DFT results

[r²SCAN] Ga2Sc2YN5 [R-3m] (remark: doubtful): directionally averaged lattice thermal conductivity κL at 300 K = 4.946 W/m-K, lattice thermal conductivity parallel to c (300 K) = 3.201 W/m-K, directionally averaged lattice thermal conductivity at 300 K without isotope scattering = 4.959 W/m-K
[PET-OMAD-S+D3(BJ) (machine-learned potential)] rhombohedral Bi2Te3 [R-3m], under 3 GPa: directionally averaged lattice thermal conductivity κL at 300 K = 4.552 W/m-K, lattice thermal conductivity κ⊥ (normal to c) at 300 K = 4.101 W/m-K, lattice thermal conductivity parallel to c (300 K) = 5.455 W/m-K, directionally averaged lattice thermal conductivity at 300 K without isotope scattering = 4.600 W/m-K; vs experiment: Bi2Te3 (R-3m): thermal conductivity = 2 W/(m K) (single crystal, 2.3e+19 carriers per cm³, in the basal plane, 300 K, n-type); Bi2Te3 (R-3m) at ambient pressure: thermal conductivity = 0.016 W/(cm K), thermal conductivity = 1.29 W/(m K) (single crystal, along c)
[PET-OMat-S+D3(BJ) (machine-learned potential)] Cu2ZnSnS4 [I-4]: directionally averaged lattice thermal conductivity κL at 300 K = 9.956 W/m-K, lattice thermal conductivity κ⊥ (normal to c) at 300 K = 9.885 W/m-K, lattice thermal conductivity parallel to c (300 K) = 10.10 W/m-K, directionally averaged lattice thermal conductivity at 300 K without isotope scattering = 10.13 W/m-K; vs experiment: thermal conductivity = 4.72 W/(m K) (300 K), thermal conductivity = 5.1 W/(m K) (single crystal, 295 K, 3-omega method)
[PET-MAD-S 1.6+D3(BJ) (machine-learned potential)] TeSbI [P3m1]: directionally averaged lattice thermal conductivity κL at 300 K = 2.183 W/m-K, lattice thermal conductivity κ⊥ (normal to c) at 300 K = 2.882 W/m-K, lattice thermal conductivity parallel to c (300 K) = 0.784 W/m-K, directionally averaged lattice thermal conductivity at 300 K without isotope scattering = 2.192 W/m-K